Calculated properties

crystal	space group	case	method	volume [Å³/atom]	observed
Ruddlesden-Popper Sr₂TiO₄	I4/mmm, tetragonal	under biaxial strain of -3% in the (001) plane	rigid-ion Morse (force field)	13	unstrained Sr2TiO4 (I4/mmm): volume = 13.58 Å³/atom (diffraction)
CaPd₂Ge₂	I4/mmm, tetragonal	-	PBEsol	18	-
TaRhCo₂	P4/mmm, tetragonal	-	r2SCAN	13	-
cubic LuH₂	-	at p = 2 GPa	LDA	10	LuH2 (Fm-3m) at ambient pressure: volume = 10.62 Å³/atom (diffraction)
NaCl	-	at p = 8 GPa	PBE	19	NaCl (Fm-3m) at ambient pressure: volume = 22.19 Å³/atom (diffraction)
D022 TaAl₃	I4/mmm, tetragonal	-	LDA	15	volume = 15.75 Å³/atom (293 K, diffraction)
half-Heusler NbRuSb	F-43m	-	PET-OMAD-S (machine-learned potential)	19	-
hcp La	P63/mmc	-	PBE	38	La (Fm-3m): volume = 37.03 Å³/atom (diffraction)
AlAs	-	at p = 2 GPa	LDA	22	AlAs (F-43m) at ambient pressure: volume = 22.67 Å³/atom (diffraction)
CsRbBr₂	P4/mmm, tetragonal	-	PBEsol	44	-
LiYSe₂	R3̄m, rhombohedral	-	PBEsol	22	-
hcp Ag	P6₃/mmc, hexagonal	initially HCP	PBE	18	volume = 17.81 Å³/atom (diffraction)
rock-salt KBr	Fm-3m	-	PBEsol	35	volume = 35.69 Å³/atom (diffraction)
PbSnTe₂	R3̄m, rhombohedral	-	PET-OMAD-S (machine-learned potential)	32	-
delafossite ScCuO₂	R3̄m, rhombohedral	at p = 5 GPa	PBEsol	12	ScCuO2 (R-3m) at ambient pressure: volume = 12.75 Å³/atom (diffraction)
Al	-	-	PBE	16	volume = 16.41 Å³/atom (diffraction)
rock-salt SrS	Fm3̄m, cubic	-	PBEsol	27	volume = 27.26 Å³/atom (diffraction)
rock-salt TaC	Fm-3m	-0.8% biaxial strain in the (001) plane	PBE	11	unstrained TaC (Fm-3m): volume = 11.04 Å³/atom (diffraction)
HfWTiC	P6̄m2, hexagonal	-	PBEsol	15	-
Ni3Si	Pm-3m	-1.6% uniaxial strain along [111]	GFN1-xTB (tight binding)	13	-
HgZnSSe	R3m, rhombohedral	-	PET-OMAD-S (machine-learned potential)	24	-
CdTe	-	at p = 2 GPa	r2SCAN+rVV10	33	CdTe (F-43m) at ambient pressure: volume = 34.01 Å³/atom (diffraction)
rock-salt ScN	Fm3̄m, cubic	at p = 3 GPa	PBEsol	11	ScN (Fm-3m) at ambient pressure: volume = 11.46 Å³/atom (diffraction)
HfTaNb₂C₄	P4/mmm, tetragonal	-	PBEsol	11	-
SrCd₃O₄	Pm3̄m, cubic	-	PET-OMAD-S (machine-learned potential)	14	-
LiScS₂	R3̄m, rhombohedral	[11̄00] axis strained uniaxially by +1.5%	PET-MAD-S 1.6 (machine-learned potential)	18	-
CuAu-ordered InGaP2	P-4m2	-	PET-OMat-S+D3(BJ) (machine-learned potential)	23	-
NbCu₂Ir	P4/mmm, tetragonal	-	PBEsol	14	-
PtAu	R3̄m, rhombohedral	-	AM05	16	-
Heusler ScPd2Al	Fm-3m	-	MS2	16	-
Ta2NbCN2	P3m1	-	PBE	11	-
MgPbSe₂	P4/mmm, tetragonal	-	SCAN	25	-